Computed values

| Crystal | Space group | System | Theory | Result | measured |
|---|---|---|---|---|---|
| LiNbO3-type lithium tantalate | - | - | PET-OMat-S+D3(BJ) (machine-learned potential) | V/N 10.5 Å^3/atom | volume 10.57 Å³/atom (293 K, diffraction) |
| PtSn4 | Ccce | - | r2SCAN | V/N 23.9 Å^3/atom | volume 23.39 Å³/atom (diffraction) |
| Mo1 S2 Se2 W1 | P3m1 | point defect Va_Mo⁰ (next to 3 S and 3 Se), 36-atom cell, from the pure elements | PET-OMat-S+D3(BJ) (machine-learned potential) | energy of formation 5.36 eV | - |
| CdZnO2 | Pmn21 | (010) surface, 18.3 Å film | PBEsol | avg. NN distance r_NN 1.988 Å; vertical distance between the film's topmost and bottommost nuclei 17.09 Å; shortest interatomic distance 1.907 Å | - |
| Al6 Nb1 Ta1 | C2/m | point defect Va_Al⁰ (next to 8 Al, 2 Nb and 2 Ta), 24-atom cell | PBE | N(E) within ~0.4 eV of E_F 0.361 states/eV per atom | - |
| Cl1 H1 O1 Ti1 | Pmm2 | point defect S_Cl, 25% S | PBE | unit-cell parameter a 3.064 Å; lattice constant b 3.060 Å; cell length c 5.482 Å; mean distance between the dopant and its 4 nearest neighbours 2.307 Å; ΔV_atom/V_atom -0.968 % | - |
| Ni1 Sb1 Te4 | P2/m | point defect H_i⁰, 24-atom cell | PBE | N(E) within ~0.4 eV of E_F 0.553 states/eV per atom | - |
| scandium aluminate perovskite | Pnma | (001) face, 7.5 Å film | LDA | theoretical energy band gap 3.57 eV | - |